Simulation summary

In2O3 [R-3], shear strain of +1.5% between the [11-20] and [1-100] directions | PBEsol (remark: without LO-TO splitting) | top optical phonon: 588 cm⁻¹ [measured: unstrained In2O3 (cubic bixbyite, Ia-3): highest zone-centre phonon 628 cm⁻¹ (powder, 300 K, Raman scattering)]
BaPdPbSi2 [I4mm], on the lattice of BaPdGeSi2 | PBEsol | lowest optical phonon at the zone centre (negative if imaginary): 59.64 cm⁻¹